DFT results

Compound	Symmetry	Case	Functional	Remark	Result	observed
RbCdIrBr4Cl2	C2	+3.6% biaxial strain in the (100) plane, other dimensions held	r2SCAN meta-GGA	-	strain energy Es 8.937 meV per atom; average in-plane stress (tensile positive) 1.095 GPa	-
BaSr₃Ca₂O₆	C2/m	-	r2SCAN0	-	calculated E_gap 5.09 eV	-
LiNbO3-type LiTaO₃	-	at 5 GPa	WC	-	calculated E_gap 3.97 eV	LiTaO3 (R3c) at ambient pressure: band gap 4.8 eV (powder, UV-vis diffuse reflectance)
Ge₅SSe₃Te	I4mm	-	PET-OMAD-S (machine-learned potential)	-	lowest optical-branch frequency at the BZ center (negative for an imaginary mode) -101.9 cm⁻¹	-
hcp Cd	-	at 6 GPa	PET-OMat-S (machine-learned potential)	-	V/N 20.3 Å^3/atom	Cd (P63/mmc) at ambient pressure: volume 21.59 Å³/atom (diffraction)
GaAl₃P₃As	Pmm2	-	r2SCAN meta-GGA	-	ΔHf -0.66 eV/atom	-
Mn₄Pt₃Ni	P4/mmm	-	r2SCAN meta-GGA	-	V/N 14.4 Å^3/atom	-
CaZn₅O₆	C222	-	PET-OMAD-S (machine-learned potential)	-	bulk modulus B0 129 GPa	-
Ca3SnF2	Cmcm	-	DFT (PBEsol)	doubtful	average high-frequency dielectric constant 10.82; static refractive index n(0) averaged over directions 3.289	-
BSiPN₄	R3	-	PET-MAD-S 1.6+D3(BJ) (machine-learned potential)	-	V/N 11.7 Å^3/atom	-
Cd₂GeTe₄	I-4	-	HSE06 hybrid DFT	-	ΔHf -0.36 eV/atom	-
NiInGe	F-43m	-	DFT (PBEsol)	-	electronic density of states near the Fermi level (within about 0.2 eV) 0.343 states/eV per atom; mean magnitude of the group velocity on the Fermi surface 9.007 10⁵ m/s; modulus of rigidity (Hill average) 33.75 GPa; isotropic Young's modulus in the Voigt–Reuss–Hill (VRH) scheme 91.32 GPa; single-crystal elastic constant C11 160.1 GPa; single-crystal elastic constant C12 75.35 GPa	-
ZrCu₂Zn	Fm-3m	-	DFT (PBEsol)	-	electronic density of states near the Fermi level (within about 0.2 eV) 0.337 states/eV per atom; mean magnitude of the group velocity on the Fermi surface 5.584 10⁵ m/s; directionally averaged bare plasma frequency 4.325 eV; ρ × λ (directional average) 15.26 10⁻¹⁶ Ω m²	-
PdAgO2	Pmna	-	SCAN+rVV10	-	electronic density of states near the Fermi level (within about 0.2 eV) 0.471 states/eV per atom	-
SrPb₅S₆	C2/m	-	HSE06 hybrid DFT	-	ΔHf -0.86 eV/atom	-
AgPb₂Br₅	C2/c	-	r2SCAN meta-GGA	-	ΔHf -1.03 eV/atom	-
AgCoPd₂As₂	P-4m2	on the lattice of RhCoPd2As2	AM05	-	electronic density of states near the Fermi level (within about 0.2 eV) 0.691 states/eV per atom; degree of spin polarisation around EF 7.78 %; largest local magnetic moment (spin contribution) 0.791 Bohr magnetons	-
Pd₂GaSi	P4/mmm	-	WC	-	electronic density of states near the Fermi level (within about 0.2 eV) 0.314 states/eV per atom; mean magnitude of the group velocity on the Fermi surface 8.061 10⁵ m/s	-
NbAg₄	I4/m	on the lattice of NbPd4	r2SCAN meta-GGA	-	mean distance to the closest neighbouring atom 2.753 angstrom; average Ag-site bond length (12 nearest neighbors) 2.784 angstrom	-
In₂GaSb₃	I-4m2	-	DFT (PBEsol)	-	lowest optical-branch frequency at the BZ center (negative for an imaginary mode) 37.17 cm⁻¹; mean κ_lat (T = 300 K) 9.495 W m-1 K-1; lattice thermal conductivity perpendicular to the c axis at 300 K 10.15 W m-1 K-1; c-axis lattice thermal conductivity at 300 K 8.182 W m-1 K-1; direction-averaged lattice contribution to the thermal conductivity at 300 K with every element isotopically pure 9.561 W m-1 K-1	-
ZrSSe	P2₁/m	-	rVV10	-	V/N 24.7 Å^3/atom	-
Pd₂SiGeS₈	P-1	-	r2SCAN+D3(BJ)	-	ΔHf -0.49 eV/atom	-
Al7P5Sb2	R3m	-	DFT (PBEsol)	-	modulus of rigidity (Hill average) 39.19 GPa; isotropic Young's modulus in the Voigt–Reuss–Hill (VRH) scheme 99.91 GPa; single-crystal elastic constant C11 133.2 GPa; single-crystal elastic constant C12 46.71 GPa; single-crystal elastic constant C13 39.75 GPa; single-crystal elastic constant C33 146.4 GPa	-
InAl₄P₄As	R3m	+2% uniaxial strain along [1-100], other dimensions held	r2SCAN meta-GGA	-	mean distance to the closest neighbouring atom 2.405 angstrom; shortest center-to-vertex distance in the In coordination polyhedron 2.502 angstrom; d_max from In to its first coordination shell 2.566 angstrom	-
SrAg₄Hg	P-6m2	-	DFT (PBEsol)	-	electronic density of states near the Fermi level (within about 0.4 eV) 0.372 states/eV per atom; highest phonon frequency at q = 0 for the cell used in the calculation 201.2 cm⁻¹	-
CaScZn₄	Pmmm	-	TM	-	electronic density of states near the Fermi level (within about 0.2 eV) 0.545 states/eV per atom	-
Cs2SnBr4I2	I4/mmm	-	r2SCAN meta-GGA	doubtful	average high-frequency dielectric constant 3.482; static refractive index n(0) averaged over directions 1.866	-
AgGaCl₃Br	P1	-	DFT-LDA	-	calculated E_gap 2.84 eV	-
GaAlAsSb	Pmm2	-2.4% biaxial strain in the (001) plane	DFT-LDA	-	strain energy Es 9.733 meV per atom; average in-plane stress (tensile positive) -2.610 GPa	-
Tl₂BaSn₂Te₄	C2/m	+3% uniaxial strain along [010]	DFT (PBEsol)	-	V/N 34.9 Å^3/atom	-
Ca₃At₄I₂	P-1	-	r2SCAN+D3(BJ)	-	ΔHf -1.95 eV/atom	-
Sn₂Ge₂S₃Te	Pm	-	rVV10	-	ΔHf -0.38 eV/atom	-